{"compound": "niobium phosphide", "space_group": "I41md, tetragonal", "system": "ε_[001] = +3%, uniaxial", "method": "optB88-vdW", "minimum optical phonon frequency ω_min at the Γ point (imaginary modes negative) [cm⁻¹]": 170.4}
{"compound": "ordered PbS0.5Se0.5", "space_group": "P4/mmm, tetragonal", "method": "revTPSS", "calculated direct band gap [eV]": 0.266, "experiment": "PbS0.5Se0.5 (alloy, Fm-3m): band gap 0.33 eV (300 K)"}
{"compound": "TiWO5", "space_group": "Pm, monoclinic", "system": "P = 2.5 GPa", "method": "DFT-PBEsol", "remark": "doubtful", "CBM effective mass [m_e]": 0.68}
{"compound": "TaSe2", "system": "sheet", "method": "DFT-PBEsol", "minimum optical phonon frequency ω_min at the Γ point (imaginary modes negative) [cm⁻¹]": 154.9}
{"compound": "MnFeSb", "space_group": "P-62m, hexagonal", "method": "SCAN", "remark": "doubtful: it includes the strain energy of another functional's geometry", "ΔE_f [eV/atom]": 0.11}
{"compound": "K2PtSeS", "space_group": "Pmmm, orthorhombic", "system": "-2.4% (001) biaxial strain", "method": "PBE0@PBE", "calculated direct band gap [eV]": 3.353}
{"compound": "Ba2ZrTiO6", "space_group": "Fm-3m", "system": "+1% uniaxial strain along [001]", "method": "DFT (LDA)", "energy difference ΔE with respect to the unstrained lattice [meV/atom]": 1.060, "applied uniaxial stress (σ > 0 for tension) [GPa]": 2.843}
{"compound": "ordered CdS0.6Se0.4", "space_group": "R3m, rhombohedral", "system": "ε_[0001] = +0.75%, uniaxial", "method": "PBE+D4", "calculated direct band gap [eV]": 0.611}
{"compound": "ordered W0.5Mo0.5Te2", "system": "2D form", "method": "revTPSS", "CBM effective mass [m_e]": 0.48}
{"compound": "NbW3S8", "space_group": "P-6m2, hexagonal", "system": "P = 1.5 GPa", "method": "GFN1-xTB (tight binding)", "calculated E_gap [eV]": 0.00}
{"compound": "ordered CaCd0.5Zn0.5Se2", "space_group": "P4/mmm, tetragonal", "method": "DFT-PBE", "remark": "doubtful", "DOS within ~0.2 eV of E_F [states/eV per atom]": 0.123}
{"compound": "ZrTaIrZn", "space_group": "P4mm, tetragonal", "method": "DFT-PBE", "DOS within ~0.2 eV of E_F [states/eV per atom]": 0.806, "avg. Fermi velocity v_F [10⁵ m/s]": 3.504}
{"compound": "CuAlSSe", "space_group": "R3m", "method": "DFT-PBE", "cell volume per atom [A^3/atom]": 21.0}
{"compound": "MoAl5", "space_group": "P6322, hexagonal", "system": "ε_[0001] = -1%, uniaxial", "method": "PET-OMat-S (machine-learned potential)", "energy difference ΔE with respect to the unstrained lattice [meV/atom]": 1.253, "applied uniaxial stress (σ > 0 for tension) [GPa]": -2.560}
{"compound": "ordered Al1.5Ga0.5O3", "space_group": "R3, rhombohedral", "method": "PBE+D2", "CBM effective mass [m_e]": 0.38}
{"compound": "PtSe", "space_group": "P42/mmc, tetragonal", "method": "PET-OMat-S (machine-learned potential)", "Voigt–Reuss–Hill shear modulus [GPa]": 26.46, "Young's modulus E in the Hill approximation [GPa]": 73.15, "elastic tensor component C11 [GPa]": 142.3, "elastic tensor component C12 [GPa]": 48.53, "elastic tensor component C13 [GPa]": 99.58, "elastic tensor component C33 [GPa]": 227.9}
{"compound": "Lu2ZrN2S2", "space_group": "P-6m2, hexagonal", "method": "DFT-PBE", "crystallographic density D_x [g/cm³]": 6.959, "mean distance to the closest neighbouring atom [angstrom]": 2.427, "unit-cell parameter a [angstrom]": 3.564, "cell length c [angstrom]": 11.57, "mean distance between the lutetium site and the 6 closest atoms [angstrom]": 2.583}
{"compound": "EuPb3", "space_group": "P4/mmm, tetragonal", "method": "optB88-vdW+U", "remark": "doubtful", "DOS within ~0.4 eV of E_F [states/eV per atom]": 0.422}
{"compound": "TiCo", "space_group": "Pm-3m, cubic", "system": "(001) biaxial strain, ε_∥ = -4.5%, ε_⊥ = 0", "method": "DFT-PBEsol", "remark": "not the ground state; without LO-TO splitting", "highest phonon wavenumber at q = 0 (without LO–TO splitting) [cm⁻¹]": 277}
{"compound": "Mn2CoO3", "space_group": "Immm, orthorhombic", "method": "DFT-PBEsol", "cell volume per atom [A^3/atom]": 9.7}
{"compound": "PbCuO2", "space_group": "P4/nmm, tetragonal", "system": "+1.6% (001) biaxial strain", "method": "SCAN", "DOS within ~0.2 eV of E_F [states/eV per atom]": 0.250}
{"compound": "titanium dioxide(B)", "system": "+2.4% (001) biaxial strain", "method": "GLLB-SC", "CBM effective mass [m_e]": 3.43, "experiment": "unstrained TiO2 (anatase, I41/amd): electron mass 1 m_e (approximate)"}
{"compound": "ordered Ga0.75Al0.25Te0.125Se0.875", "space_group": "P3m1, trigonal", "system": "+0.5% (10-10) biaxial strain", "method": "PBE+D3(BJ)", "calculated direct band gap [eV]": 0.549}
{"compound": "delafossite ScAgO2", "space_group": "R-3m", "method": "DFT-PBEsol", "static dielectric constant ε_0": 13.3}
{"compound": "MgFeO2", "space_group": "R-3m", "system": "+1.6% biaxial strain in the (0001) plane, other dimensions held", "method": "DFT-PBEsol", "total magnetic moment per atom [μB per atom]": 1.00}
{"compound": "SrCaHfSnO6", "space_group": "I-4, tetragonal", "method": "DFT-PBEsol", "crystallographic density D_x [g/cm³]": 6.663, "mean distance to the closest neighbouring atom [angstrom]": 2.145, "unit-cell parameter a [angstrom]": 5.636, "cell length c [angstrom]": 8.174, "mean distance between the tin site and the 6 closest atoms [angstrom]": 2.055}
{"compound": "MnFePtNi", "space_group": "Pmmm, orthorhombic", "system": "ε_[100] = +1.6%, uniaxial", "method": "WC", "DOS within ~0.2 eV of E_F [states/eV per atom]": 1.170, "spin polarisation in the vicinity of the Fermi level [%]": -26.31, "max. atomic spin moment m_s [Bohr magnetons]": 3.236}
{"compound": "ordered InSe0.75S0.25", "space_group": "P3m1, trigonal", "method": "rev-vdW-DF2", "ΔE_f [eV/atom]": -0.51}
{"compound": "CsCl-type LiMg", "method": "DFT-r2SCAN", "DOS within ~0.2 eV of E_F [states/eV per atom]": 0.384, "avg. Fermi velocity v_F [10⁵ m/s]": 9.639}
{"compound": "NiGeAs", "space_group": "F-43m, cubic", "method": "DFT-PBE", "cell volume per atom [A^3/atom]": 16.5}
{"compound": "ordered Si0.25Ge0.75", "space_group": "P-6m2, hexagonal", "method": "GFN1-xTB (tight binding)", "minimum optical phonon frequency ω_min at the Γ point (imaginary modes negative) [cm⁻¹]": 44.49}
{"compound": "Ta3VO10", "space_group": "Pm", "system": "+1.6% biaxial strain in the (001) plane, other dimensions held", "method": "DFT-PBEsol", "average in-plane stress (tensile positive) [GPa]": 5.791}